{"compound": "cubic tungsten trisulfide (WS₃)", "space_group": "Pm3̄m", "system": "+2.4% biaxial strain in (111), no Poisson relaxation", "method": "GGA-PBEsol", "remark": "without LO-TO splitting", "ω_max(Γ) [cm⁻¹]": 331}
{"compound": "Ni5AuZn6", "space_group": "Pmmm", "system": "+1% biaxial strain in the (100) plane", "method": "LDA", "DOS within ~0.4 eV of EF [states/eV per atom]": 0.355, "strain energy [meV atom⁻¹]": 1.060, "average in-plane stress (tensile positive) [GPa]": 1.145}
{"compound": "trigonal Se3 Sn2 Te3 Ti1", "space_group": "P3m1", "method": "PBE+D3(BJ)", "ρ [g cm⁻³]": 6.396, "mean nearest-neighbor separation [Å]": 2.753, "cell parameter a [Å]": 3.829, "cell length c [Å]": 18.50, "average Ti-site bond length (6 nearest neighbors) [Å]": 2.695}
{"compound": "rhombohedral C2 Cu1 Fe1 O6", "space_group": "R3̄", "system": "biaxially strained by -2.25% in the (0001) plane", "method": "PBE+D2", "net spin moment [μB per atom]": 0.5}
{"compound": "monoclinic C3 Nb2 Ta1", "space_group": "Cm", "method": "GGA-PBE", "remark": "doubtful: it includes the strain energy of another functional's geometry", "energy measured from that of the C2/m ordering with an unlike-pair fraction of 44% [meV atom⁻¹]": -0.090}
{"compound": "orthorhombic Hf1 Se8 Ti1 Zr2", "space_group": "C222", "method": "MACE-MPA-0 (machine-learned potential)", "mean atomic volume [Å3/atom]": 27}
{"compound": "fluorite-type ruthenium dioxide", "method": "GGA-PBEsol", "ρ [g cm⁻³]": 8.128, "mean nearest-neighbor separation [Å]": 2.067, "cell parameter a [Å]": 4.773, "minimum distance from Ru to any other atom [Å]": 2.067, "experimental value": "RuO2 (P42/mnm): density 7.2 g/cm³ (293 K)"}
{"compound": "orthorhombic N2 Ta1 W1", "space_group": "Pmm2", "system": "biaxially strained by +3% in the (010) plane", "method": "r²SCAN", "DOS within ~0.2 eV of EF [states/eV per atom]": 0.419, "mean Fermi speed [10⁵ m/s]": 4.924, "strain energy [meV atom⁻¹]": 45.15, "average in-plane stress (tensile positive) [GPa]": 21.99}
{"compound": "orthorhombic Fe1 Mn3 Ni1 Pd3", "space_group": "Imm2", "system": "[100] axis strained uniaxially by -3%", "method": "GGA-PBE", "remark": "not the ground state", "net spin moment [μB per atom]": 2.0}
{"compound": "monoclinic Cd2 Hg2 Se1 Te3", "space_group": "Pm", "method": "LDA", "formation energy per atom [eV atom⁻¹]": -0.3}
{"compound": "FeOCl", "space_group": "P2/c", "system": "-0.5% uniaxial strain along [100]", "method": "HSE03", "largest single-site spin moment (m_max) [μ_B]": 3.878}
{"compound": "orthorhombic silicon carbide (SiC)", "space_group": "Imm2", "method": "MACE-MPA-0 (machine-learned potential)", "remark": "doubtful: it relaxed to a cell whose proportions differ from the given one's by over 8%", "mean atomic volume [Å3/atom]": 11, "experimental value": "SiC (24-layer polytype, R3m): volume 10.37 Å³/atom (diffraction)"}
{"compound": "Re1 S2 Se2 Sn1", "system": "two-dimensional (2D) nanosheet", "method": "optB86b-vdW", "WF [eV]": 5.4}
{"compound": "tetragonal As1 Cu1 In2 S2", "space_group": "I4̄m2", "method": "GGA-PBEsol", "remark": "doubtful: differences from other cells or methods may come from unequal k-meshes, smearings or other settings; without LO-TO splitting", "ω_max(Γ) [cm⁻¹]": 304}
{"compound": "trigonal Ga2 N3 Sc1", "space_group": "P3m1", "system": "in the unit cell of ScIn₂N₃", "method": "LDA", "theoretical Eg^dir [eV]": 1.023}
{"compound": "CaI2", "space_group": "Pnnm", "system": "+1.6% uniaxial strain along [010]", "method": "GGA-PBEsol", "strain energy [meV atom⁻¹]": 0.509, "uniaxial stress (+ tensile, − compressive) [GPa]": 0.258}